Calculations on K2AgF6 (C2/m, #12) (compare: mixture) with DFT (LDA) yield a V_0 (LDA) of 13.50 Å³ per atom, a LDA-calculated formation enthalpy ΔH_f at 0 K of -2.014 eV atom⁻¹ and a highest LDA on-site magnetic moment of 0.32 μB.
With DFT (LDA), we obtain for Y2SbAs (R-3m) (compare: mixture) a V_0 (LDA) of 25.36 Å³ per atom and a LDA-calculated formation enthalpy ΔH_f at 0 K of -1.421 eV atom⁻¹.
Calculations on YPt2Si2 (P4/nmm) (compare: elements) with DFT (LDA) yield a V_0 (LDA) of 16.55 Å³ per atom and a LDA-calculated formation enthalpy ΔH_f at 0 K of -1.171 eV atom⁻¹.
Calculations on Mg3Ti4Nb2N9 (I41/a) (compare: mixture) with DFT (LDA) yield a V_0 (LDA) of 9.49 Å³ per atom and a LDA-calculated formation enthalpy ΔH_f at 0 K of -1.705 eV atom⁻¹.
With DFT (LDA), we obtain for Th7Fe3 (P6_3mc, #186) (compare: elements) a V_0 (LDA) of 23.30 Å³ per atom, a LDA-calculated formation enthalpy ΔH_f at 0 K of -0.131 eV atom⁻¹ and a highest LDA on-site magnetic moment of 0.00 μB.
With DFT (LDA), we obtain for aluminum oxyfluoride (AlOF) (Pmmn, #59) (compare: mixture) a V_0 (LDA) of 9.56 Å³ per atom and a LDA-calculated formation enthalpy ΔH_f at 0 K of -3.535 eV atom⁻¹.
Calculations on TcAl2 (I4/mmm) (compare: structure) with DFT (LDA) yield a V_0 (LDA) of 13.87 Å³ per atom, a LDA-calculated formation enthalpy ΔH_f at 0 K of -0.388 eV atom⁻¹ and a highest LDA on-site magnetic moment of 0.00 μB.
Calculations on Al3B2P3O12(PO4)2 (I-4, #82) (compare: mixture) with DFT (LDA) yield a V_0 (LDA) of 12.43 Å³ per atom and a LDA-calculated formation enthalpy ΔH_f at 0 K of -2.800 eV atom⁻¹.
When Ba2Cu3O4Br2 (I4/mmm) is measured, the volume is 20.31 Å³/atom (diffraction). Calculations on Ba2Cu3O4Br2 (I4/mmm, #139) (compare: mixture) with DFT (LDA) yield a V_0 (LDA) of 19.28 Å³ per atom, a LDA-calculated formation enthalpy ΔH_f at 0 K of -1.610 eV atom⁻¹ and a highest LDA on-site magnetic moment of 0.34 μB.
Calculations on RbLuHfO4 (Pmc2_1, #26) (compare: mixture) with DFT (LDA) yield a V_0 (LDA) of 13.64 Å³ per atom and a LDA-calculated formation enthalpy ΔH_f at 0 K of -3.393 eV atom⁻¹.
With DFT (LDA), we obtain for cubic Heusler LuPt2In (compare: structure) a V_0 (LDA) of 17.73 Å³ per atom and a LDA-calculated formation enthalpy ΔH_f at 0 K of -0.937 eV atom⁻¹.
With DFT (LDA), we obtain for Hf3Zr2BSb3 (P6_3/mcm, #193) (compare: elements) a V_0 (LDA) of 18.69 Å³ per atom and a LDA-calculated formation enthalpy ΔH_f at 0 K of -0.773 eV atom⁻¹.
Calculations on TlHgF3 (Pm-3m, #221) (compare: mixture) with DFT (LDA) yield a V_0 (LDA) of 17.47 Å³ per atom and a LDA-calculated formation enthalpy ΔH_f at 0 K of -1.606 eV atom⁻¹.
With DFT (LDA), we obtain for Li5DyS4 (R-3m, #166) (compare: mixture) (remark: 4f levels left out) a V_0 (LDA) of 16.71 Å³ per atom and a LDA-calculated formation enthalpy ΔH_f at 0 K of -1.585 eV atom⁻¹.
Calculations on GdTa4C5 (R-3m, #166) (compare: mixture) with DFT (LDA) yield a V_0 (LDA) of 11.49 Å³ per atom, a LDA-calculated formation enthalpy ΔH_f at 0 K of -0.624 eV atom⁻¹ and a highest LDA on-site magnetic moment of 6.76 μB.
With DFT (LDA), we obtain for PbLuO2F (Pnma) (compare: mixture) a V_0 (LDA) of 15.01 Å³ per atom and a LDA-calculated formation enthalpy ΔH_f at 0 K of -2.959 eV atom⁻¹.